Computed values

We ran optB88-vdW on Li2BaSrP2 (Imm2) and found that its mean atomic volume is 24.1 Å3/atom.

We ran r2SCAN+SOC on trigonal RhPd (P3m1) and found that its mean atomic volume is 14.3 Å3/atom.

We ran TM on trigonal ScInGaN₃ (P3m1) and found that its mean atomic volume is 11.2 Å3/atom.

We ran optB88-vdW on tetragonal AuCd₄ (I4/mmm) and found that its mean atomic volume is 21.4 Å3/atom.

We ran PET-MAD-S 1.6 (machine-learned potential) on tetragonal WAl (P4/nmm) and found that its mean atomic volume is 15.4 Å3/atom.

When Ga5N3As2 (R3m) (-1% biaxial strain in the (10-10) plane) is calculated with CHGNet 0.3.0 (machine-learned potential), the mean atomic volume is 15.4 Å3/atom.

We ran HSE06+D3(BJ) on NbSn3S8 (P-3m1) (at 1 GPa) and found that its mean atomic volume is 20.8 Å3/atom.

When trigonal Be₂PbS₃ (P3̄m1) is calculated with r2SCAN+D3(BJ), the mean atomic volume is 16.1 Å3/atom.

We ran PET-OMAD-S (machine-learned potential) on orthorhombic ordered Cd₀.₄Zn₀.₆Se (Imm2) and found that its mean atomic volume is 24.5 Å3/atom.

We ran TM on tetragonal WVIr₂ (P4/mmm) (remark: doubtful: the cell isn't fully relaxed) and found that its mean atomic volume is 14.2 Å3/atom.

When orthorhombic ordered Sn₀.₅Ge₂.₅C (Cmm2) (at 6 GPa) is calculated with r²SCAN (remark: doubtful: the cell's symmetry or starting geometry may have kept it from a lower structure), the mean atomic volume is 17.0 Å3/atom.

We ran r²SCAN on orthorhombic MnFe₂In₃ (Cmmm) and found that its mean atomic volume is 17.1 Å3/atom.

When Hf3PbO8 (Immm) (-3% biaxial strain in the (001) plane) is calculated with rev-vdW-DF2, the mean atomic volume is 12.2 Å3/atom.

When trigonal TiNbMo₄ (P3̄m1) is calculated with r²SCAN, the mean atomic volume is 16.0 Å3/atom.

When L21 NbRu₂Al ([111] axis strained uniaxially by +1.5%) is calculated with HSE06, the mean atomic volume is 14.5 Å3/atom. Measurements on unstrained NbRu2Al (Fm-3m) find a volume of 14.43 Å³/atom (diffraction).

When hexagonal NbAl (P6₃/mmc) is calculated with PBEsol, the mean atomic volume is 17.0 Å3/atom.

When NbRuIr (P63/mmc) is calculated with HISS+SOC, the mean atomic volume is 15.0 Å3/atom.

When Ba3In2O6 (I4/mmm) is calculated with r²SCAN, the mean atomic volume is 17.4 Å3/atom. In the lab, Ba3In2O6 (I4/mmm) shows a volume of 17.33 Å³/atom (diffraction).

When rhombohedral KZn₂BO₃Cl₂ (R32) (biaxially strained by -0.75% in the (0001) plane) is calculated with PBE0, the mean atomic volume is 21.0 Å3/atom.

When ScAl3N4 (Amm2) (-0.8% uniaxial strain along [010]) is calculated with SOGGA, the mean atomic volume is 11.3 Å3/atom.

We ran PBEsol on monoclinic Cu₂CdGeSe₃Te (Cm) ([010] axis strained uniaxially by -0.5%) and found that its mean atomic volume is 23.9 Å3/atom.

When CuAl2-type AgIn₂ (biaxially strained by -3% in the (110) plane) is calculated with HSE06, the mean atomic volume is 22.2 Å3/atom. Experimentally, unstrained AgIn2 (I4/mcm) has a volume of 22.17 Å³/atom (diffraction).

We ran r²SCAN on Li3Tl2Br5 (C2/m) (+1% biaxial strain in the (001) plane) and found that its mean atomic volume is 28.1 Å3/atom.

We ran r2SCAN+rVV10 on orthorhombic Mg₆CuAl (Amm2) and found that its mean atomic volume is 19.4 Å3/atom.